Simulation summary

We ran DFT (r2SCAN) on rock-salt BaO (space group Fm-3m) (at 0.5 GPa) and found that its lattice constant a is 5.531 Å, its density is 6.020 g/cm³, its mean distance to the nearest neighbour is 2.765 Å, its shortest distance from O to its first shell of neighbours is 2.765 Å, its longest distance from O to its first shell of neighbours is 2.765 Å and its change in volume is -0.633 %. When BaO (Fm-3m) at ambient pressure is measured, a = 5.52 Å and the density is 5.992 g/cm³.
We ran hybrid DFT (HSE06) on PbSnSSe (space group R-3m) and found that its calculated smallest direct gap is 0.225 eV.
When Ba1 O8 Sb2 Sn1 (space group P-3m1, no. 164) is calculated with r2SCAN+D3(BJ)-ATM, the volume is 17.6 Å³/atom.
We ran PBEsol+DMFT on Rh1 Sc1 Zn4 (space group F-43m, no. 216) (uniaxially strained by -1.2% along [001]) and found that its largest lasting moment of a d shell in the paramagnet is 0.002 μB and its largest instantaneous moment of a d shell is 1.110 μB.
When Ge1 Se2 (space group I-42d, no. 122) (under biaxial strain of -3% in the (110) plane) is calculated with DFT (r2SCAN), the lowest optical phonon at the zone centre (negative if imaginary) is 57.27 cm⁻¹, the mean electronic relative permittivity is 6.688 and the long-wavelength refractive index (mean over directions) is 2.586. When unstrained Ge1 Se2 (phase not stated) is measured, the refractive index is 2.65 (at 589 nm, least principal value).
When GaAlP2 (space group P-4m2) is calculated with TPSS, the volume is 20.7 Å³/atom.
We ran r2SCAN+SOC on Au1 B2 Hf2 (space group Cmmm, no. 65) and found that its volume is 13.7 Å³/atom.
When In4AlP5 (space group Imm2) is calculated with B3LYP, the calculated smallest direct gap is 2.034 eV. In the lab, Al0.2In0.8P (P63mc) shows a band gap of 1.8 eV (nanostructure, 300 K, broad cathodoluminescence peak assigned to the shell).
We ran DFT (r2SCAN) on D019 Mn3Ge (uniaxially strained by -0.75% along [0001]) and found that its volume is 14.0 Å³/atom.
When Al3 As4 Ga2 P1 (space group Imm2, no. 44) (pressure: 1 GPa) is calculated with GFN1-xTB (tight binding), the lowest optical phonon at the zone centre (negative if imaginary) is 53.48 cm⁻¹.
We ran DFT-PBEsol on Au1 Mo1 (space group Pmmn, no. 59) and found that its resistivity times mean free path, ρλ (in the basal plane) is 8.690 10⁻¹⁶ Ω m² and its resistivity times mean free path, ρλ (along c) is 14.44 10⁻¹⁶ Ω m².
When As1 In1 Se1 Zn1 (space group R3m, no. 160) is calculated with DFT (r2SCAN) (remark: without LO-TO splitting), the top optical phonon is 234 cm-1.